First-principles data

[r2SCAN with independent particles and r2SCANh's gap] hexagonal zinc metatitanate, gap: own, wavelength: 589, thickness: 500: spread of the absorption onset energy E_onset between polarisations = 0.10 eV, α(589 nm) = 0.00 per μm, photovoltaic efficiency limit for an absorber thickness of 500 nm = 0.0 %, high-frequency dielectric constant ε∞ in the independent-particle approximation = 4.97, Abbe no. = 22.9
[DFT (r2SCAN)] low-temperature argyrodite Cu₈GeS₆: calculated density = 5.40 g/cm3, energy relative to the most stable decomposition products = 71 meV atom⁻¹, E_coh per atom = 3.76 eV per atom [measured: density = 5.24 g/cm³ (α, experimental density)]
[r2SCAN with the gap of HSE06, with independent particles] CaTe₃O₈ in C2/c: extinction coefficient k of the film at 365 nm = 0.00, film n at 365 nm = 2.33
[r2SCAN+rVV10] Na₂CdSnS₄(100) surface in I4̄: specific surface energy = 0.51 J m⁻²
[Boltzmann equation in r2SCAN] CsNdHgSe₃ in Cmcm: relative coherence contribution to the lattice thermal conductivity at 300 K (BTE, r2SCAN) = 12.18 %, κL,max/κL,min (r2SCAN, 300 K) = 3.4, lattice thermal conductivity along the least conductive direction at 300 K (r2SCAN) = 0.31 W/m·K, mean relative phonon linewidth at 300 K (r2SCAN) = 4.0 %, isotropic average of the lattice thermal conductivity tensor at 300 K (Boltzmann transport, r2SCAN meta-GGA) = 0.71 W/m·K
[DFT (PBEsol)] NaIn2Ga in P4/mmm, (112) surface: specific surface energy = 0.46 J m⁻²
[DFT (r2SCAN)] LiScSeS in P3m1: formation energy per atom = -1.90 eV per atom
[DFT (r2SCAN)] La2ZnMnO6 in R-3: calculated density = 6.96 g/cm3, energy relative to the most stable decomposition products = -46 meV atom⁻¹, E_coh per atom = 5.86 eV per atom
[DFT (r2SCAN)] SrLa₂Ga₆ in P6/mmm: lowest principal value of ρe-ph at 300 K from the r2SCAN functional = 79.47 μΩ cm, resistivity anisotropy ρ_max/ρ_min (r2SCAN) = 1.34, phonon-limited resistivity at 77 K from the Ziman formula (r2SCAN) = 18.37 μΩ cm, r2SCAN phonon-limited TCR at 300 K = 0.344 % per K, Drude mean free time of electrons at 300 K from the r2SCAN functional = 5.8 fs, ħω_p (r²SCAN) = 3.11 eV
[DFT (r2SCAN)] orthorhombic perovskite lutetium cobaltite(100) surface, no spin: specific surface energy = 1.92 J m⁻²
[hybrid DFT (HSE06)] calcium chromate (CaCrO₄) in I4₁/amd: computed Eg^dir = 3.84 eV, calculated density = 3.15 g/cm3, energy relative to the most stable decomposition products = -94 meV atom⁻¹ [measured: density = 3.12 g/cm³]
[hybrid DFT (HSE06)] CuAl₅Te₈ in P4̄2m: computed band gap = 1.63 eV
[HSEsol] copper metavanadate (CuV₂O₆) in P1̄: average volume per atom = 12.5 Å³ per atom
[r2SCAN+rVV10] Pb₂BiTe₂Se₂ in C2/m: compression modulus = 36 GPa
[r2SCANh] WSb14O24 in P1 (remark: without LO-TO splitting): highest Γ-point phonon frequency = 995 cm-1
[Boltzmann equation in PET-OMat, on a structure that the potential relaxed and DFT didn't] LaCoN₃ in C2/m, temperature: 300: phonon ⟨Γ/ω⟩ at 300 K (MLIP, BTE) = 8.21 %
[PBE0] thortveitite-type yttrium pyrosilicate: average volume per atom = 13.0 Å³ per atom [measured: volume = 12.91 Å³/atom (100 K, diffraction)]
[DFT (PBEsol)] LiNbO3-type zinc metastannate(011̄2) surface (remark: may be polar): specific surface energy = 1.42 J m⁻²
[Boltzmann equation in the hybrid HSE06] BaLaF₅ in P2₁/c, temperature: 300: HSE06-BTE average phonon linewidth normalized by frequency at 300 K = 8.70 %
[Kwant, on bands from HSE06 with spin-orbit coupling] AlSiP in R3m, plane: (1 0 1), donors: 5, acceptors: 5, bias: 2, permittivity: 27.4 (remark: or less, for an indirect gap, without phonons, with a chosen permittivity of 27.4): peak forward tunneling current density = -6 log₁₀ of A/cm²
[r2SCAN, for the best-conducting or the mean polarisation] Li₃Ba₄H₁₀ in I4/mmm: interband onset energy (interband ε₂ = 1, best-conducting or average polarisation) = 0.93 eV
[Boltzmann equation in r2SCAN] kesterite CZTSe in I4̄, temperature: 300 (remark: without scattering by electrons): mean phonon thermal conductivity at 300 K calculated with the r2SCAN functional = 7.2 W/m·K, minimum principal component of κph(300 K) from the BTE at the r²SCAN level = 7.05 W/m·K, highest-to-lowest directional ratio of lattice thermal conductivity κl at 300 K obtained by solving the BTE with r2SCAN force constants = 1.06 [measured: thermal conductivity = 3.2 W/(m K)]
[DFT (PBEsol)] V₃CAs in Cmcm: shear modulus μ = 86 GPa, Young's modulus of elasticity = 226 GPa
[DFT (r2SCAN)] AgAu4In in C2/m: shear modulus μ = 17 GPa, Young's modulus of elasticity = 50 GPa